We ran PBEsol on Y$_{3}$IrPd$_{2}$Al$_{3}$ [P$\bar{6}$2m] and found that its formation energy is -0.9 eV/atom.

When Ta$_{4}$Nb$_{3}$ [P6/mmm] is calculated with LDA+SOC, the density of states within about 0.4 eV of the Fermi level is 1.042 states/eV per atom.

When CsTlHgS$_{2}$ [P2/c] is calculated with PET-OMAD-S (machine-learned potential), the volume is 34 Å³/atom.

Experimentally, ZrS (P4/nmm) has a volume of 19.88 Å³/atom (diffraction). We ran LDA on ZrS [P4/nmm] and found that its volume is 17 Å³/atom.